{"formula": "VZr₃O₈", "sg": "Pm3̄m, #221", "xc": "DFT-PBEsol", "a-axis length [Å]": 4.985, "D_calc [g/cm3]": 6.065, "mean nearest-neighbour (NN) spacing [Å]": 2.126, "shortest V nearest-neighbour distance [Å]": 2.110, "longest V–X distance (X = first-shell neighbor) [Å]": 2.110}
{"formula": "B1 lithium chloride", "case": "+2.4% (110) biaxial strain", "xc": "PBE+D2", "remark": "doubtful", "hole effective mass (harmonic mean over directions) [m0]": 1.141}
{"formula": "WHfN₂", "sg": "P6̄m2, #187", "case": "uniaxially strained by -1.5% along [11̄00]", "xc": "DFT (r2SCAN)", "density of states N(E) averaged over approximately EF ± 0.2 eV [states/eV per atom]": 0.319, "strain-induced change in total energy [meV atom⁻¹]": 2.056, "uniaxial tensile stress (negative in compression) [GPa]": -3.909}
{"formula": "Ag3CuAu8", "sg": "C222", "xc": "r2SCAN+D3(BJ)", "remark": "doubtful", "density of states N(E) averaged over approximately EF ± 0.4 eV [states/eV per atom]": 0.257}
{"formula": "Cu₃Au₂Co", "sg": "P2/m, #10", "case": "+1% (001) biaxial strain", "xc": "DFT-PBE", "net magnetic moment μ [μB/atom]": 0.27}
{"formula": "ordered Cd₀.₅Zn₀.₅O", "sg": "R3m, #160", "case": "+3% (101̄0) biaxial strain", "xc": "DFT (r2SCAN)", "volume per atom [A^3/atom]": 14.1}
{"formula": "MgI2O6", "sg": "P3", "case": "+0.8% biaxial strain in the (0001) plane", "xc": "PBE+D3(BJ)", "εzz (z normal to the (0001) plane) [%]": -0.994}
{"formula": "Ni2OSI2", "sg": "Pmm2", "case": "+1.2% shear strain between [010] and [001]", "xc": "DFT (LDA)", "remark": "doubtful: it relaxed to a cell whose proportions differ from the given one's by over 8%", "strain-induced change in total energy [meV atom⁻¹]": 0.041, "shear component of the stress tensor [GPa]": 0.060}
{"formula": "Bi₂SnP₂I₂", "sg": "R3m, #160", "case": "1.5 GPa", "xc": "PBE+D3(BJ)", "volume per atom [A^3/atom]": 27.5}
{"formula": "Co", "sg": "I4/mmm", "observed": "Co (Fm-3m): volume = 11.13 Å³/atom (291 K, diffraction)", "xc": "AM05", "volume per atom [A^3/atom]": 10.5}
{"formula": "ordered Zr₁.₅Ti₀.₅O₃Se", "sg": "Pm, #6", "xc": "MACE-MPA-0+D3(BJ) (machine-learned potential)", "lowest zone-centre optic mode frequency (negative when imaginary) [1/cm]": -139.1}
{"formula": "NiTiSi₂", "sg": "P4/mmm, #123", "case": "uniaxially strained by +2% along [001]", "xc": "MACE-MPA-0 (machine-learned potential)", "volume per atom [A^3/atom]": 12.6}
{"formula": "Zr₅C₂N₃", "sg": "R3̄m, #166", "case": "+1.5% (0001) biaxial strain", "xc": "DFT (r2SCAN)", "volume per atom [A^3/atom]": 12.8}
{"formula": "gallium(III) nitride", "case": "+0.75% (0001) biaxial strain", "observed": "unstrained GaN (wurtzite, P63mc): hole mass = 0.8 m_e", "xc": "DFT-PBE", "hole effective mass (harmonic mean over directions) [m0]": 0.373, "strain-induced change in total energy [meV atom⁻¹]": 1.641, "average in-plane stress (tensile positive) [GPa]": 2.916}
{"formula": "TiZr₆Te₂", "sg": "P6̄2m, #189", "xc": "DFT-PBEsol", "E_form [eV atom⁻¹]": -0.48}
{"formula": "titanium dichloride", "sg": "P3̄m1, #164", "xc": "rVV10", "net magnetic moment μ [μB/atom]": 0.11}